crystal  symmetry  theory  remark  cell volume per atom [Å3/atom]  experiment
LaY5Nb2O14  C2/m  PBEsol  -  13  -
Ag5PdSn2  Pmm2  r2SCAN  -  18  -
NaIn3  Fm-3m  PET-OMat-S (machine-learned potential)  -  27  -
FeSe  P4/nmm  rev-vdW-DF2  doubtful  18  volume = 19.68 Å³/atom (293 K, diffraction)
NbMo2  P-3m1  PBE  -  16  -
Sr2ZrTiO6  P4mm  rigid-ion Morse (force field)  doubtful  13  -
In5AlAsSb5  P1  LDA  -  32  -
alpha-ZrSi  Pnma  PBEsol  -  17  volume = 17.41 Å³/atom (diffraction)
ordered Ba0.5Sr0.5  Pm-3m  r2SCAN  -  61  -
ordered In0.75Al0.25Se  I-42m  PW91  -  28  -
Sr5SbP2O12  P2/m  PBE  -  13  -
PtAg  P-6m2  PBE  -  16  -
Hf4ZrSe10  C2/m  rev-vdW-DF2  -  25  -
ZrMo3Te8  Pm  rVV10  -  27  -
BiSb3Te6  Cm  PET-OMAD-S+D3(BJ) (machine-learned potential)  -  30  -
PdNiInSb  Pmn21  r2SCAN  -  18  -
Mg2SeS  P4/mmm  PBEsol  -  19  -
AlIn2GaN4  Cm  LDA  -  13  -
HfPtGe2  Pmn21  PBE  -  18  -
VSnS4  C2/m  r2SCAN+rVV10  -  21  -
CdBe4S3Se2  R3m  r2SCAN  -  18  -
AlVO4  I-4m2  PBE  -  10  -
TiGeSi  P2/c  MACE-MPA-0 (machine-learned potential)  -  15  -
Ge2BiSbS5  Cm  PET-OMat-S (machine-learned potential)  -  25  -
MgPbO3  R3c  PBEsol  -  12  -
ordered Hf0.5Ti0.5O2  Pc  RPBE  -  11  -
Fe3Cu  Pm-3m  EAM (force field)  -  12  -
Be2Cd3S4Te  I-4m2  PBEsol  -  22  -
CoIr3  Pm-3m  r2SCAN  -  13  -
B3P2Sb  P3m1  PET-OMAD-S (machine-learned potential)  -  14  -
Sn4Si3GeO16  Imm2  r2SCAN+rVV10  -  10  -
Zr2CS MAX phase  -  PBEsol  -  15  volume = 15.12 Å³/atom (diffraction)